Calculated properties

formula	space group	system	lab value	method	remark	result
LaAlSiO	P63mc	at 5 GPa	-	HSE06	-	lattice constant a 4.058 Å; lattice constant c 10.50 Å; density 4.656 g/cm³; mean distance to the nearest neighbour 2.126 Å; shortest distance from Al to its first shell of neighbours 1.807 Å; longest distance from Al to its first shell of neighbours 1.807 Å
ordered Cu$_3$Si$_{0.5}$Ge$_{0.5}$	Pmm2, no. 25	-	-	r²SCAN	-	lattice constant a 4.126 Å; lattice constant b 5.206 Å; lattice constant c 4.479 Å; density 8.319 g/cm³; mean distance to the nearest neighbour 2.531 Å; shortest distance from Si to its first shell of neighbours 2.520 Å
TaRu$_8$	I4/mmm, no. 139	-0.5% uniaxial strain along [001]	-	r²SCAN	-	lattice constant a 8.167 Å; lattice constant c 3.796 Å; density 12.98 g/cm³; mean distance to the nearest neighbour 2.645 Å; shortest distance from Ta to its first shell of neighbours 2.752 Å; longest distance from Ta to its first shell of neighbours 2.756 Å
MnTe5	Cmmm	-	-	PBEsol	not the ground state	lattice constant a 4.008 Å; lattice constant b 14.25 Å; lattice constant c 6.074 Å; density 6.636 g/cm³; mean distance to the nearest neighbour 2.881 Å
copper(II) oxide	R3m, no. 160	-	CuO (tenorite, C2/c): density 6.51 g/cm³ (calculated from unit cell)	r²SCAN	-	lattice constant a 3.118 Å; lattice constant c 23.84 Å; density 5.921 g/cm³; mean distance to the nearest neighbour 1.916 Å
K$_2$AuCuTe$_2$	C2/m, no. 12	-	-	PBEsol	-	lattice constant a 15.56 Å; lattice constant b 5.105 Å; lattice constant c 5.261 Å; density 4.721 g/cm³; mean distance to the nearest neighbour 2.833 Å; β of the conventional cell 91.06 °
double perovskite LiLa$_2$NbO$_6$	-	+0.5% uniaxial strain along [001]	LiLa2NbO6 (P21/c): a = 5.603, b = 5.763 Å (3.5 K, neutron powder diffraction, on the paper's own axes)	r²SCAN	-	lattice constant a 5.619 Å; lattice constant b 5.752 Å; lattice constant c 9.750 Å; density 6.106 g/cm³; mean distance to the nearest neighbour 2.084 Å; shortest distance from La to its first shell of neighbours 2.386 Å
Ti$_2$TaIr	Ama2, no. 40	-	-	r²SCAN	-	lattice constant a 5.051 Å; lattice constant b 7.144 Å; lattice constant c 7.118 Å; density 12.13 g/cm³; mean distance to the nearest neighbour 2.590 Å
silver aluminum oxide	Pna2$_1$, no. 33	+1% uniaxial strain along [010]	AgAlO2 (Pna21): a = 5.431, b = 6.98, c = 5.375 Å (diffraction, on the paper's own axes)	r²SCAN	-	lattice constant a 5.372 Å; lattice constant b 7.038 Å; lattice constant c 5.397 Å; density 5.431 g/cm³; mean distance to the nearest neighbour 1.908 Å; shortest distance from Al to its first shell of neighbours 1.755 Å
Sr$_6$IrO	P$\bar{3}$1m, no. 162	+1.6% uniaxial strain along [0001]	-	r²SCAN	-	lattice constant a 7.211 Å; lattice constant c 7.231 Å; density 3.743 g/cm³; mean distance to the nearest neighbour 2.715 Å; shortest distance from Ir to its first shell of neighbours 2.881 Å; longest distance from Ir to its first shell of neighbours 2.881 Å
V$_3$NiO$_8$	Cm, no. 8	-	-	r²SCAN	-	lattice constant a 11.81 Å; lattice constant b 3.715 Å; lattice constant c 6.368 Å; density 4.214 g/cm³; mean distance to the nearest neighbour 1.774 Å; β of the conventional cell 106.7 °
calcium molybdate	I4$_1$/a, no. 88	at 16 GPa	CaMoO4 (powellite, I41/a) at ambient pressure: density 4.23 g/cm³ (specific gravity of mineral); CaMoO4 (scheelite, I41/a) at ambient pressure: a = 5.226, c = 11.43 Å (298 K, X-ray diffraction)	HSE06	-	lattice constant a 5.035 Å; lattice constant c 10.76 Å; density 4.869 g/cm³; mean distance to the nearest neighbour 1.849 Å; mean distance from the Ca site to its 8 nearest neighbours 2.330 Å
manganese metal	P6$_3$/mmc, no. 194	-	Mn (bcc): density 7.43 g/cm³ (293 K)	PBEsol	-	lattice constant a 2.454 Å; lattice constant c 7.912 Å; density 8.844 g/cm³; mean distance to the nearest neighbour 2.433 Å
Hf2Zr2CN3	P3m1	+3% biaxial strain in the (0001) plane	-	r²SCAN	-	lattice constant a 3.279 Å; lattice constant c 10.87 Å; density 9.739 g/cm³; mean distance to the nearest neighbour 2.306 Å; shortest distance from Zr to its first shell of neighbours 2.307 Å; longest distance from Zr to its first shell of neighbours 2.384 Å
TaNbRu$_3$	Cmcm, no. 63	-	-	r²SCAN	-	lattice constant a 4.490 Å; lattice constant b 15.53 Å; lattice constant c 4.492 Å; density 12.24 g/cm³; mean distance to the nearest neighbour 2.621 Å
Zr$_3$Sb	I$\bar{4}$, no. 82	-	a = 11.335, c = 5.683 Å (polycrystal, powder X-ray diffraction)	r²SCAN	-	lattice constant a 11.40 Å; lattice constant c 5.713 Å; density 7.070 g/cm³; mean distance to the nearest neighbour 2.918 Å
FePtPdCu	F-43m	-	-	r²SCAN	-	lattice constant a 6.017 Å; density 12.84 g/cm³; mean distance to the nearest neighbour 2.605 Å
Ba$_2$LaIrO$_6$	C2/m, no. 12	-0.5% biaxial strain in the (001) plane	-	r²SCAN	-	lattice constant a 10.43 Å; lattice constant b 6.006 Å; lattice constant c 6.128 Å; density 7.412 g/cm³; mean distance to the nearest neighbour 2.176 Å; shortest distance from O to its first shell of neighbours 1.972 Å
Bi$_2$SbTe$_3$	P$\bar{3}$m1, no. 164	-	-	r2SCAN+D3(BJ)	-	lattice constant a 4.387 Å; lattice constant c 24.49 Å; density 7.506 g/cm³; mean distance to the nearest neighbour 3.072 Å; shortest distance from Te to its first shell of neighbours 3.056 Å; longest distance from Te to its first shell of neighbours 3.258 Å
Ag4SeF2	I4/mmm	-	-	r²SCAN	-	lattice constant a 4.968 Å; lattice constant c 11.76 Å; density 6.278 g/cm³; mean distance to the nearest neighbour 2.234 Å; shortest distance from Ag to another atom 2.053 Å
Mo$_2$VSe$_4$Te$_2$	P3m1, no. 156	-	-	rev-vdW-DF2	-	lattice constant a 3.369 Å; lattice constant c 20.62 Å; density 6.665 g/cm³; mean distance to the nearest neighbour 2.592 Å
Ta$_3$Nb$_2$CrC$_6$	P3m1, no. 156	-1.5% uniaxial strain along [1-100]	-	PBEsol	-	lattice constant a 3.094 Å; lattice constant c 15.07 Å; density 11.23 g/cm³; mean distance to the nearest neighbour 2.168 Å; shortest distance from C to its first shell of neighbours 2.085 Å; longest distance from C to its first shell of neighbours 2.233 Å
MgZnPbMnO$_6$	R3, no. 146	-	-	r²SCAN	-	lattice constant a 5.220 Å; lattice constant c 13.80 Å; density 6.850 g/cm³; mean distance to the nearest neighbour 1.958 Å
Ni$_3$HgAlGa	Pmmm, no. 47	-1% biaxial strain in the (001) plane	-	r²SCAN	-	lattice constant a 2.906 Å; lattice constant b 5.695 Å; lattice constant c 9.341 Å; density 10.17 g/cm³; mean distance to the nearest neighbour 2.497 Å; shortest distance from Ga to its first shell of neighbours 2.426 Å